DFT results

At the LDA level, SbVTe4 [P-6m2] (remark: doubtful: it includes the strain energy of another functional's geometry) shows an energy of formation of -0.1 eV per atom.
At the PBEsol level, L12 YPd3 [Pm-3m] shows an energy of formation of -0.9 eV per atom. Experimentally, YPd3 (Pm-3m) has a formation enthalpy of -316 kJ/mol, or -0.8188 eV/atom (direct synthesis calorimetry).
At the PBEsol level, Si2CGe [Cm] shows a calculated band gap of 0.0 eV.
According to HSE06@PBE, GaTaAs2Br2 [Pm] (under 1 GPa pressure) has a calculated band gap of 0.6 eV.